DFT results

formula & space group & system & functional & remark & result & observed \\
\hline
Mn₂FeCo & P4/mmm & +2% uniaxial strain parallel to [001] & MACE-MPA-0 (machine-learned potential) & - & average volume per atom 11.8 A^3/atom & - \\
TaSiC2 & P63mc & - & SevenNet-0 (machine-learned potential) & - & K0 198 GPa & - \\
NbWAl₁₀ & P312 & under biaxial strain of +0.75% in the (0001) plane & DFT (PBEsol) & - & strain-induced change in total energy 1.433 meV per atom; average of the two in-plane principal stresses (tension taken as positive) 1.855 GPa & - \\
OsSb2 & Pnnm & - & r2SCAN meta-GGA & - & directional harmonic mean hole mass ⟨1/mh*⟩⁻¹ 0.434 m_e & - \\
ordered Hf₀.₅Ti₀.₅N & P6̄m2 & - & DFT-LDA & doubtful & avg. Fermi velocity vF 4.404 10⁵ m/s & - \\
CdZnTe2 & R3m & -3% biaxial strain in the (0001) plane & DFT (PBEsol) & - & average of the two in-plane principal stresses (tension taken as positive) -2.692 GPa & - \\
RuSi₂ & Fm3̄m & - & DFT-LDA & - & average volume per atom 14.7 A^3/atom & - \\
KTlAl2Cl8 & Cmmm & - & DFT (PBEsol) & - & mass density 3.151 g/cm3; average nearest-neighbor distance 2.505 Å; unit-cell parameter a 8.966 Å; unit-cell parameter b 8.969 Å; c-axis lattice parameter 7.615 Å; average first-shell bond length around the Cl site 2.319 Å & - \\
Sn₂S₃O₁₂ & R3̄ & under biaxial strain of -1% in the (0001) plane & HSE06@PBE & - & calculated lowest direct bandgap 4.257 eV & - \\
Ni3Ga & Pm-3m & on the lattice of Ni3Si & rSCAN & - & calculated bandgap energy 0.00 eV & unstrained Ni3Ga (Cu3Au type, Pm-3m): band gap = 0 eV (a metal, no gap) \\
DyTaO4 & P2/c & - & DFT (PBEsol) & not the ground state & d_min(Ta–first shell) 1.879 Å; largest Ta–ligand distance in the first coordination shell 2.184 Å & - \\
P (phosphorus) & Cmce & under biaxial strain of +1% in the (010) plane & PBE+D3(BJ) & - & density of states within about 0.2 eV of the Fermi energy 0.041 states/eV per atom; strain-induced change in total energy 1.661 meV per atom; average of the two in-plane principal stresses (tension taken as positive) 1.586 GPa & - \\
Co₂PtPd & Cmmm & +2% uniaxial deformation along [001], cell otherwise fixed & DFT (PBE) & - & average nearest-neighbor distance 2.671 Å; d_min(Pt–first shell) 2.671 Å; largest Pt–ligand distance in the first coordination shell 2.734 Å & - \\
CdHgCl₂Br₂ & P2₁/m & +1.6% uniaxial deformation along [010], cell otherwise fixed & vdW-DF2 & - & directional harmonic mean hole mass ⟨1/mh*⟩⁻¹ 1.221 m_e & - \\
InGa₂Al₂N₅ & Cm & +1.6% uniaxial strain parallel to [001] & DFT (PBEsol) & - & me* 0.19 m_e & - \\
simple cubic antimony & - & - & CHGNet 0.3.0 (machine-learned potential) & - & average volume per atom 30.2 A^3/atom & volume = 31.55 Å³/atom (diffraction) \\
W₃MoS₄Se₄ & Cm & under biaxial strain of -1.6% in the (100) plane & LAK & - & calculated lowest direct bandgap 1.460 eV & - \\
ZrSi₃C₂Ge₂ & P3m1 & - & DFT-LDA & - & density of states within about 0.2 eV of the Fermi energy 0.371 states/eV per atom & - \\
MgCoTi₂O₆ & R3 & +3.6% uniaxial strain parallel to [11̄00] & DFT (PBE) & - & net magnetization 0.30 Bohr magnetons per atom & - \\
Cr₅Mn₅Ni₂O₁₆ & Cm & - & r2SCAN meta-GGA & - & largest single-site spin moment (m_max) 4.430 μ_B & - \\
VPtSi & F4̄3m & - & DFT (PBEsol) & - & density of states within about 0.2 eV of the Fermi energy 0.812 states/eV per atom; avg. Fermi velocity vF 1.681 10⁵ m/s; spin polarization ratio near the Fermi energy 95.56 %; largest single-site spin moment (m_max) 0.977 μ_B & - \\
Pb₆Ge₅Sn & P3m1 & - & MACE-MPA-0 (machine-learned potential) & doubtful: it relaxed to a cell whose proportions differ from the given one's by over 8%; without LO-TO splitting & highest phonon wavenumber at q = 0 (without LO–TO splitting) 238 cm^-1 & - \\
antiperovskite Co₃InN & - & +2% uniaxial strain parallel to [111] & DFT (PBE) & - & density of states within about 0.2 eV of the Fermi energy 0.584 states/eV per atom; spin polarization ratio near the Fermi energy -41.45 %; largest single-site spin moment (m_max) 0.974 μ_B; strain-induced change in total energy 3.078 meV per atom; longitudinal stress in uniaxial tension (+) or compression (−) 4.564 GPa & - \\
rock-salt CdTe & Fm-3m & - & HSEsol & - & calculated bandgap energy 0.00 eV & CdTe (sphalerite, F-43m): band gap = 1.5 eV (at Γ) \\